DFT results

Formula, Space group, System, Theory, Remark, Result, lab value
Ni3Sb, P63/mmc, -, r²SCAN, -, D(E) averaged from about 0.4 eV below to about 0.4 eV above E_F 0.762 states/eV per atom, -
Sr2MnZnO2S2, P3m1, -, TM, -, heat of formation -1.8 eV atom⁻¹, -
ScInTeSe, Pc, 2 + 2 superlattice, GGA-PBEsol, -, V/N 27 A^3/atom, -
tin antimonide (SnSb), #53, 2/2 SL, LDA, -, V/N 27 A^3/atom, SnSb (Fm-3m): volume = 28.79 Å³/atom (diffraction)
ZrTiSe2H2Br2, #160, 2/2 SL, r2SCAN+rVV10, doubtful: it includes the strain energy of another functional's geometry, heat of formation -1.2 eV atom⁻¹, -
Ta2Zr2In2AlGa, #99, 3/3 SL, rMS-RPBEl, doubtful: it includes the strain energy of another functional's geometry, heat of formation -0.2 eV atom⁻¹, -
La-Sm-Mn-Ga compound LaSmMn2Ga2, #99, 1/1 SL, GGA-PBEsol, -, heat of formation -0.2 eV atom⁻¹, -
zirconium palladium platinum silicide (ZrPdPtSi2), #119, -, LDA, -, R(589 nm) 51.24 %; refractive index n (λ = 589 nm) 2.994; optical constant k at λ = 589 nm 2.934; refractive index n (λ = 193 nm) 1.710; optical constant k at λ = 193 nm 2.225, -
MgIr2Sn2, Pmmn, -, MACE-MPA-0 (machine-learned potential), -, incompressibility 126 GPa, -
La-Y-Cd compound LaYCd6, #129, 2/2 SL, GGA-PBEsol, "doubtful: the k-mesh, or the interpolation on it, may be too coarse", D(E) averaged from about 0.4 eV below to about 0.4 eV above E_F 0.381 states/eV per atom, -
Cu2C2N2SeS, Pc, 2 + 2 superlattice, HSE, -, mean nearest-neighbour distance of S 1.667 Å; mean nearest-neighbour distance of Se 1.817 Å, -
MnAsTe2, #166, 1/1 SL, HSE, -, total magnetic moment per atom 1.2 Bohr magnetons per atom, -
plutonium iridium boride (PuIr3B2), #191, -, LDA, doubtful: it includes the strain energy of another functional's geometry, heat of formation -0.5 eV atom⁻¹, -
SrY2Se2S2, #10, 1/1 SL, WC, doubtful, CBM effective mass 0.41 m_0, -
Ba2SrMgSe2S2, P2/m, 2 + 2 superlattice, HSE, -, average bond length from S to its 6 closest atoms 3.044 Å; average bond length from Se to its 6 closest atoms 3.118 Å, -
Ta-Nb-Cr-Co compound TaNbCr3Co, #10, 1/1 SL, SOGGA, -, D(E) averaged from about 0.4 eV below to about 0.4 eV above E_F 1.307 states/eV per atom; spin polarization P close to the Fermi level -0.69 %; highest spin moment of any atom 0.398 μB, -
PdPt2NiSiGe, #156, 3/3 SL, r²SCAN, -, heat of formation -0.5 eV atom⁻¹, -
ordered Ta1.5Nb1.5Zn, #155, 1/1 SL, r²SCAN, -, heat of formation 0.0 eV atom⁻¹, -
francium potassium gold telluride (FrKAu2Te2), #164, -, PET-MAD-S 1.6 (machine-learned potential), -, G_VRH 13.64 GPa; VRH-averaged elastic modulus E 35.88 GPa; single-crystal elastic constant C11 68.43 GPa; single-crystal elastic constant C12 38.01 GPa; single-crystal elastic constant C13 15.69 GPa; single-crystal elastic constant C33 38.73 GPa, -
cesium potassium niobium nitride (CsKNb2N4), #216, -, HSE, -, CBM effective mass 0.36 m_0, -
DyCuOSe, #129, -, r²SCAN, -, highest spin moment of any atom 4.787 μB, -
TaS2, -, "sheet, two layers, parallel, S over a hollow", LDA, -, D(E) averaged from about 0.2 eV below to about 0.2 eV above E_F 0.777 states/eV per atom, -
TaPt2Ni, I4/mmm, -, r²SCAN, -, D(E) averaged from about 0.4 eV below to about 0.4 eV above E_F 0.463 states/eV per atom, -
Pd-Sn compound Pd5Sn, #65, -, rMS-RPBEl, -, R(589 nm) 61.68 %; refractive index n (λ = 589 nm) 2.363; optical constant k at λ = 589 nm 3.655; refractive index n (λ = 193 nm) 1.320; optical constant k at λ = 193 nm 1.636, -
NbS2H, -, "sheet, two layers, parallel, S over H", rev-vdW-DF2, doubtful, CBM depth below vacuum 4.5 eV, -
Ti2Ta2GeSi, #99, -, r²SCAN, -, heat of formation -0.5 eV atom⁻¹, -
K2CeI5Br, #8, -, r²SCAN, -, V/N 44 A^3/atom, -
CaMgSbH, #187, -, GLLB-SC, -, CBM effective mass 0.30 m_0, -
GeP, -, "free-standing 2D crystal, two monolayers stacked with a 180° twist, phosphorus above germanium", rVV10, doubtful, CBM depth below vacuum 5.0 eV, -
ZnCN2, R-3m, -, PET-OMAD-S (machine-learned potential), -, heat of formation -0.1 eV atom⁻¹, -
ZnIn2GeAs4, #121, -, CAM-B3LYP, -, computed band-gap energy 2.7 eV, -
Mn-Co-Ir-Pt compound Mn2CoIrPt4, #123, 2/2 SL, r²SCAN, not the ground state; doubtful, m_L (most magnetic element) 0.037 μB, -